Within r2SCAN+rVV10, rock-salt ScBi (space group Fm-3m) is found to have a modulus of rigidity of 38 GPa and a modulus of elasticity of 95 GPa. Mo3Al8 intermetallic (space group C2/m) was studied in r2SCAN, where its theoretical density equals 5.10 g/cm3, its energy relative to competing phases equals -22 meV per atom, its E_coh per atom equals 4.52 eV per atom and its density of states at the Fermi level equals 0.04 per eV per atom. Experiment gives Mo3Al8 (C2/m) a density of 5.049 g/cm³ (monoclinic, phase stable above 1403 K, X-ray). Within DD-RSH-CAM with spin-orbit coupling, Zn2GeSiN4 (space group Pmn21) is found to have a calculated E_gap of 4.06 eV. La3FeO6 (lanthanum iron oxide) (space group Cmc21) was studied in r2SCAN+U, where its magnetic moment per atom equals 0.50 μB per atom. Within r2SCAN+U+rVV10, Nd4Cu2O7 (neodymium copper oxide) (space group C2/m) is found to have a formation energy of -2.96 eV per atom. orthorhombic InLaO3 (space group Pnma) was studied in r2SCAN+rVV10, where its cell volume per atom equals 13.9 Å3/atom. In experiments on it, the volume is 13.97 Å³/atom (295 K, diffraction). Within r2SCAN, SrGa5 (space group P6/mmm) is found to have a cell volume per atom of 21.0 Å3/atom. Within r2SCAN, SnGe3 (tin germanide) (space group P-4m2) is found to have a magnetic moment per atom of 0.00 μB per atom. Tl2WO4 (thallium tungsten oxide) (space group P-3m1) was studied in r2SCAN+rVV10, where its theoretical density equals 8.08 g/cm3, its energy relative to competing phases equals 12 meV per atom and its E_coh per atom equals 5.22 eV per atom. Experiment gives Tl2WO4 (hexagonal) a density of 7.854 g/cm³. A (112)-oriented surface of BaPdCd2 intermetallic (space group Cmcm) was studied in r2SCAN, where its surface energy σ equals 0.65 J/m². Sr4Zr3TiO12 (strontium zirconium titanium oxide) (space group P4/mmm) was studied in G0W0 from r2SCAN, with spin-orbit coupling where it matters, averaged at 300 K, over all directions, where its average hole effective mass (G0W0) equals 2.78 m₀. Within r2SCAN, Ba3As2P (space group P-62m) is found to have a phonon thermal conductivity κ_ph in the direction where it is highest, from the Boltzmann equation with r2SCAN at 300 K of 2.42 W/m·K. Within Boltzmann equation in r2SCAN, with P's mass set to 65.4, wurtzite-derived Zn2PN3 (temperature: 300, grain: 20, mass of: P, mass: 65.4) is found to have an orientationally averaged lattice thermal conductivity κ_lat with boundary scattering in 20 nm grains and the mass of one element changed (r²SCAN-BTE, T = 300 K) of 4.49 W/m·K. Within perturbation theory (r2SCAN), AgCuHgSiTe4 (space group I-4) is found to have a high-frequency dielectric constant used as input to AMSET of 11.9. A (001)-oriented surface of GaSi2O6 (space group P-1) was studied in r2SCAN+rVV10, where its surface energy σ equals 0.12 J/m². Within r2SCAN+rVV10, Ca3Rh2Bi3 (space group Cmcm) is found to have a theoretical density of 7.87 g/cm3, an energy relative to competing phases of 40 meV per atom, an E_coh per atom of 3.96 eV per atom and a density of states at the Fermi level of 0.46 per eV per atom.